Calculated properties

LiNiMnF6 (P42nm) by r2SCAN+U => mean atomic volume 11.0 Å³/atom
RbSm2CuSe4 (Cmcm) by r2SCAN => mean atomic volume 27.5 Å³/atom; vs lab value: volume = 27.01 Å³/atom (diffraction)
AgCo(SO4)2 (P-1) by r2SCAN+U => mean atomic volume 12.3 Å³/atom
Sr$_{8}$NiSn (P-6m2, hexagonal) by r2SCAN => volumetric mass density 3.00 g/cm³, cohesive energy E$_{c}$ 2.33 eV/atom, density of states at the Fermi energy 0.86 per eV per atom
PuMnH$_{8}$ (P4/nnc, tetragonal) by PET-OMat, harmonic (on a structure that the potential relaxed and DFT didn't) => minimum optical mode frequency at Γ from a machine-learning force field (MLFF, imaginary modes negative) 60 cm⁻¹, ω$_{max}$(Γ) (MLIP, no LO-TO splitting) 1892 cm⁻¹, lowest phonon frequency at cell-doubling wavevectors from a machine-learning potential (negative if imaginary) 48 cm⁻¹, imaginary soft-mode frequency from an ML potential (most negative value, 0 if none) 0 cm⁻¹, MLIP maximum phonon frequency 1892 cm⁻¹, average phonon frequency from a machine-learning interatomic potential 894 cm⁻¹
ZnSc$_{2}$S$_{4}$ (Fd-3m, cubic) by HSE06 => computed energy gap 1.59 eV; vs lab value: band gap = 2.07 eV (powder, diffuse reflectance)
layered perovskite K$_{2}$MgF$_{4}$ by r2SCAN => volumetric mass density 2.88 g/cm³, decomposition energy (negative if stable) -3 meV atom⁻¹, cohesive energy E$_{c}$ 4.39 eV/atom; vs lab value: density = 2.88 g/cm³ (pycnometry)
KCo$_{3}$Se$_{3}$ (Immm, orthorhombic) by r2SCAN (remark: the magnetic order is undecided) => maximum on-site magnetic moment 2.26 μ_B, magnetization 0.00 T, absolute value of the spin polarization at E$_{F}$ 0.0 %, ferromagnetic stabilization energy relative to the lowest competing magnetic order -2 meV per magnetic atom